With HSE06 hybrid DFT, we obtain for Fe2PdPt (space group I-4m2) (remark: doubtful: this method may have relaxed the cell to another structure than the given one) a N(E) within ~0.4 eV of E$_{F}$ of 0.329 states/eV per atom, a DOS spin polarization near E$_{F}$ of -32.51 %, a highest Γ-point phonon frequency of the simulation cell of 235.2 cm-1 and a FePt–FePd mixing energy (I41/amd endmembers as reference) of -24.86 meV atom⁻¹.

Calculations on Cd1 Hg1 Se5 Zn3 (space group Imm2) with DFT (PBEsol) yield a m$_{e}$* of 0.05 m₀.

With r²SCAN+D3(BJ)-ATM, we obtain for Br6 Cs2 Ga1 Na1 (space group Fm$\bar{3}$m) a frequency of the lowest Γ-point optical mode (negative values denote imaginary frequencies) of 26.83 cm-1, a mean clamped-ion dielectric constant of 3.269, a static refractive index n(0) averaged over directions of 1.808 and a birefringence Δn (n$_{e}$ − n$_{o}$) of 0.000.

Calculations on Co1 Cu2 In1 Pd1 (space group P3m1) with DFT (PBEsol) (remark: not the ground state) yield a frequency of the lowest Γ-point optical mode (negative values denote imaginary frequencies) of 86.62 cm-1.

With r2SCAN meta-GGA, we obtain for Ruddlesden-Popper Sr$_{2}$TiO$_{4}$ (+1.5% biaxial strain parallel to (110), zero out-of-plane strain) a frequency of the lowest Γ-point optical mode (negative values denote imaginary frequencies) of 104.2 cm-1.

With r2SCAN meta-GGA, we obtain for Ti1 W1 Zn4 (space group P4/mmm) (remark: doubtful) a phonon-limited in-plane resistivity ρ$_{ab}$ at 300 K of 11.09 uOhm cm.

Calculations on ScAgTe2 (space group P-3m1) with r2SCAN meta-GGA yield a ΔH$_{f}$ of -0.94 eV per atom.

With PET-MAD-S 1.6 (machine-learned potential), we obtain for Ag8 Ca2 Hg1 Zn1 (space group P$\bar{6}$m2) a cell volume per atom of 20.9 A^3/atom.

Calculations on Au2B (space group Pnnm) with r²SCAN+SOC yield a N(E) within ~0.4 eV of E$_{F}$ of 0.306 states/eV per atom.

Calculations on Ag1 F6 Rb1 (space group R$\bar{3}$m) (pressurized to 1.5 GPa) with HSE06 hybrid DFT yield a calculated smallest direct gap of 3.509 eV.

Calculations on B1 Na1 O2 (space group I$\bar{4}$2d) with MACE-MPA-0 (machine-learned potential) yield a frequency of the lowest Γ-point optical mode (negative values denote imaginary frequencies) of 146.5 cm-1.

With DFT (PBEsol), we obtain for M'-type LuTaO$_{4}$ a cell volume per atom of 11.7 A^3/atom. In the lab, LuTaO4 (P2/c) shows a volume of 11.92 Å³/atom (diffraction).